Computed values

| compound | space group | case | functional | V/N [Å^3/atom] | expt. |
|---|---|---|---|---|---|
| rhombohedral BiAlO3 | R3c | - | DFT-HSE06 | 11 | - |
| FeO7VW | #146 | - | r²SCAN+U | 18 | - |
| AlCoNi2Se4 | #1 | - | DFT-r2SCAN | 21 | - |
| Ca3Al2Ge2 | Immm | - | DFT-r2SCAN | 25 | - |
| MnVO3F3 | P1 | - | DFT-PBEsol | 11 | - |
| C14 Laves phase TiFe2 | P63/mmc | - | DFT-PBE | 13 | volume 12.89 Å³/atom (diffraction) |
| Be3Mn2Ru | #164 | - | DFT-r2SCAN | 11 | - |
| NaPbTiOsO6 | Cm | - | DFT-r2SCAN | 12 | - |
| P2PaSr2 | #166 | - | DFT-PBE | 31 | - |
| AsGaTe | #26 | - | rev-vdW-DF2 | 29 | - |
| Fe5Li4O24P6 | #2 | - | r²SCAN+U | 11 | - |
| BaC2O6Zn | #166 | - | DFT-r2SCAN | 12 | - |
| B4IrNb4 | #12 | spin-restricted | DFT-PBE | 12 | - |
| YNiPt | P63/mmc | - | DFT-r2SCAN | 19 | - |
| H4P3O2Cl7 | P1 | - | r²SCAN+D4 | 23 | - |
| TaNF | P4/nmm | - | DFT-r2SCAN | 13 | - |